{"compound": "Ti4Al3", "space_group": "P6/mmm", "method": "r²SCAN", "ΔHf [eV/atom]": -0.4}
{"compound": "Nb4AgC2", "space_group": "Cmcm", "method": "r²SCAN", "ΔHf [eV/atom]": -0.3}
{"compound": "HgCdSbCl", "space_group": "Pmma", "method": "r2SCAN+rVV10", "ΔHf [eV/atom]": -0.5}
{"compound": "Ba2ZnUO6", "space_group": "Fm-3m", "method": "HSE06", "ΔHf [eV/atom]": -2.9}
{"compound": "LiInS2", "space_group": "R-3m", "method": "r2SCAN+rVV10", "ΔHf [eV/atom]": -1.1}
{"compound": "ordered InSb0.75P0.25", "space_group": "Pmm2", "method": "HSE06+D3", "ΔHf [eV/atom]": -0.1}
{"compound": "ordered InSe0.75S0.25", "space_group": "P6_3/mmc", "method": "r2SCAN+rVV10", "ΔHf [eV/atom]": -0.7}
{"compound": "LaRu2Si2N", "space_group": "I4/mmm", "method": "r²SCAN", "ΔHf [eV/atom]": -1.0}
{"compound": "YPdSn", "space_group": "Pnma", "method": "r2SCAN+rVV10", "ΔHf [eV/atom]": -1.0}
{"compound": "MnAl6", "space_group": "Cmcm", "expt.": "formation enthalpy -86.65 kJ/mol", "method": "r²SCAN", "ΔHf [eV/atom]": -0.1}
{"compound": "Lu6Ge4O17", "space_group": "P2/c", "method": "HSE06", "ΔHf [eV/atom]": -2.9}
{"compound": "BaSrMo2O6", "space_group": "Fm-3m", "method": "r²SCAN", "ΔHf [eV/atom]": -2.6}
{"compound": "Ca2Mg(PO4)2·2H2O", "space_group": "P-1", "method": "r²SCAN", "ΔHf [eV/atom]": -2.4}
{"compound": "Cr3N", "space_group": "C222_1", "method": "r²SCAN", "ΔHf [eV/atom]": -0.3}
{"compound": "YIrGa", "space_group": "Pnma", "method": "r²SCAN", "ΔHf [eV/atom]": -0.9}
{"compound": "Ca2Mg2Ga15", "space_group": "R-3m", "method": "r²SCAN", "ΔHf [eV/atom]": -0.1}